Calculated properties

Calculations on PtAu<sub>3</sub> (C2/m, No. 12) (under biaxial strain of +2.4% in the (001) plane) with SevenNet-l3i5 (machine-learned potential) (remark: without LO-TO splitting) yield a highest zone-center phonon of 137 cm⁻¹.

With SevenNet-0 (machine-learned potential), we obtain for NiCuSn<sub>4</sub> (P4/mmm, No. 123) (strained +2.4% in shear between [110] and [001]) (remark: without LO-TO splitting) a highest zone-center phonon of 136 cm⁻¹.

With DFT (PBEsol), we obtain for Hf<sub>2</sub>TiPt<sub>9</sub> (P-3m1, No. 164) (under biaxial strain of -2.25% in the (0001) plane) (remark: without LO-TO splitting) a highest zone-center phonon of 212 cm⁻¹.

With DFT (r2SCAN), we obtain for SrLiAs (P-6m2) (remark: without LO-TO splitting) a highest zone-center phonon of 401 cm⁻¹.

Calculations on Ca<sub>2</sub>MgNBi (P4/mmm, No. 123) with DFT (PBEsol) (remark: without LO-TO splitting) yield a highest zone-center phonon of 411 cm⁻¹.

Calculations on Ag3GeS4 (I-42m) with hybrid DFT (HSE06) (remark: without LO-TO splitting) yield a highest zone-center phonon of 369 cm⁻¹.

With DFT (r2SCAN), we obtain for MoAs2 (C2/m) (+3% uniaxial strain along [001]) (remark: without LO-TO splitting) a highest zone-center phonon of 301 cm⁻¹.

Calculations on Ti<sub>2</sub>GeC (R3m, No. 160) with DFT (PBEsol) (remark: without LO-TO splitting) yield a highest zone-center phonon of 651 cm⁻¹.

Calculations on ordered GaAs<sub>0.8</sub>Sb<sub>0.2</sub> (R3m, No. 160) (pressure: 6 GPa) with PET-OMAD-S (machine-learned potential) (remark: without LO-TO splitting) yield a highest zone-center phonon of 286 cm⁻¹.

Calculations on Si<sub>2</sub>CSn (Fmm2, No. 42) (under biaxial strain of +1.5% in the (010) plane) with DFT (r2SCAN) (remark: without LO-TO splitting) yield a highest zone-center phonon of 674 cm⁻¹.

Calculations on NbPtGa (F-43m) with DFT (PBEsol) (remark: without LO-TO splitting) yield a highest zone-center phonon of 215 cm⁻¹.

Calculations on TaNbAsSb (Pmm2, No. 25) with DFT (PBEsol) (remark: without LO-TO splitting) yield a highest zone-center phonon of 258 cm⁻¹.

Calculations on Na<sub>2</sub>PbCl<sub>4</sub> (Cmmm, No. 65) with DFT (PBEsol) (remark: without LO-TO splitting) yield a highest zone-center phonon of 196 cm⁻¹.

With hybrid DFT (HSE06), we obtain for wurtzite-stannite Cu<sub>2</sub>CdSiSe<sub>4</sub> (+3% [010] uniaxial strain, lateral dimensions fixed) (remark: without LO-TO splitting) a highest zone-center phonon of 417 cm⁻¹.

With DFT (r2SCAN), we obtain for BeCu<sub>2</sub>SnTe<sub>4</sub> (I-4, No. 82) (-2.4% [100] uniaxial strain) (remark: without LO-TO splitting) a highest zone-center phonon of 426 cm⁻¹.

With PET-MAD-S 1.6 (machine-learned potential), we obtain for Sr<sub>2</sub>NH (strontium nitride hydride) (P-3m1, No. 164) (in the Ba<sub>2</sub>NH lattice) (remark: without LO-TO splitting) a highest zone-center phonon of 597 cm⁻¹.

With PET-OMAD-S (machine-learned potential), we obtain for CaIrPd (Imma, No. 74) (remark: without LO-TO splitting) a highest zone-center phonon of 252 cm⁻¹.

With DFT (r2SCAN), we obtain for ZnTe (zinc telluride) (P6<sub>4</sub>22, No. 181) (under biaxial strain of +2.4% in the (11-20) plane, other dimensions fixed) (remark: without LO-TO splitting) a highest zone-center phonon of 175 cm⁻¹. As measured, unstrained ZnTe (zinc blende, F-43m) has a highest zone-centre phonon of 177 cm⁻¹ (single crystal, 300 K, off-resonance Raman).

With hybrid DFT (HSE06), we obtain for Ti5In3 (Cmmm) (remark: without LO-TO splitting) a highest zone-center phonon of 274 cm⁻¹.

Calculations on Sr<sub>2</sub>Sb<sub>2</sub>O<sub>5</sub> (C2/m, No. 12) with N12 (remark: without LO-TO splitting) yield a highest zone-center phonon of 653 cm⁻¹.

Calculations on NaBiSeTe (R3m, No. 160) with DFT (PBEsol) (remark: without LO-TO splitting) yield a highest zone-center phonon of 159 cm⁻¹.

With DFT (r2SCAN), we obtain for Cu<sub>2</sub>GaAlO<sub>4</sub> (Pnnm, No. 58) (remark: without LO-TO splitting) a highest zone-center phonon of 789 cm⁻¹.

Calculations on CaMg2Sb2 (P-3m1) (+3% biaxial strain in the (0001) plane) with DFT (PBEsol) (remark: without LO-TO splitting) yield a highest zone-center phonon of 237 cm⁻¹.

Calculations on PbSnSSe (R3m, No. 160) with rev-vdW-DF2 (remark: without LO-TO splitting) yield a highest zone-center phonon of 218 cm⁻¹.